Nb2O5 (C2/m): theory against experiment

Highest zone-center phonon (calculated without LO-TO splitting): calculated: r2SCAN+D3(BJ) 974.7 cm⁻¹; r²SCAN 968 cm⁻¹; PBEsol 949.8 cm⁻¹ | experiment: 995 cm⁻¹ (N, 298 K)
Volume: calculated: r²SCAN 17.37 Å³/atom; PBEsol 17.68 Å³/atom; r2SCAN+D3(BJ) 16.71 Å³/atom; r2SCAN+rVV10 13.04 Å³/atom; vdW-DF3-opt2 16.85 Å³/atom; PET-MAD-S 1.6 (machine-learned potential) 17.34 Å³/atom | experiment: 14.64 Å³/atom (diffraction)